First-principles data

Mg₂FeIrO₆ (R3)
functional: r²SCAN
remark: the magnetic order is undecided
total magnetic moment per atom: 0.30 μB/atom

Cu₄NiRh₂SnO₈ (P2/m)
functional: r²SCAN+U
bulk modulus K: 165 GPa

ZnNiPdO₄ (P4₁22)
functional: r²SCAN+U
largest local moment: 1.68 μB
saturation magnetization: 0.00 T
ferromagnetic stabilization energy relative to the lowest competing magnetic order: -3 meV per magnetic atom

Na4Zn3V3O12Cl (R3c)
functional: DD-r²SCANH with spin-orbit coupling
computed Eg: 6.76 eV

InTe (Pm-3m)
functional: r²SCAN+rVV10
average volume per atom: 28.1 Å3/atom
measured: InTe (Fm-3m): volume = 29.22 Å³/atom (diffraction)

Sn₂₃O₄₄ (P2/m)
functional: r²SCAN
calculated density: 6.40 g/cc
ΔE vs. competing phases: 26 meV atom⁻¹
cohesive energy Ec: 4.80 eV/atom

BaGe2PN5 (P212121)
functional: HISS
computed HISS band gap: 4.71 eV
offset of the lowest direct gap above the band gap calculated with HISS: 0.00 eV

MoO₃ (Pc), temperature: 900, bands: hse06, carriers: electrons, doping: 19
functional: phonons at Γ and the response to a field (r²SCAN)
static permittivity entered in the AMSET transport calculation: 21.7
effective energy of the polar optical phonons: 76 meV

SmRhS₃ (Pnma)
functional: HSE06+D3
remark: 4f moments left out
total magnetic moment per atom: 0.00 μB/atom

K₂Cd₂Te₃ (P4₁2₁2)
functional: r²SCAN+rVV10
total magnetic moment per atom: 0.00 μB/atom

Hf₈C₄N₃ (C2/m)
functional: r²SCAN
width of the photon-energy interval showing hyperbolic behaviour: 0.00 eV
chroma C*: 11
L*: 74
CIELAB a*: -2
b* (yellowness/blueness): 10
smallest eigenvalue of the plasma frequency tensor: 3.60 eV

MgMnF₄ (Cmmm)
functional: r²SCAN+U
average linear thermal expansivity at T = 300 K from a full QHA calculation with r2SCAN+U: 7.8 ppm/°C
proportion of the positive part of the thermal expansion coefficient α at 300 K cancelled by phonons with Grüneisen parameter γ < 0, from r2SCAN with a Hubbard U correction: 28 %
lowest eigenvalue α_min of the thermal expansion tensor (r2SCAN+U, T = 300 K): 0.7 ppm/°C
r2SCAN+U linear expansion coefficient αL along the direction of greatest thermal expansion at 300 K: 14.2 ppm/°C